r2SCAN run on CuCrS2 (space group R3m) finished: largest spin moment on one atom = 3.047 μB [measured: ordered moment = 2.37 μB (for Cr, by neutron diffraction)]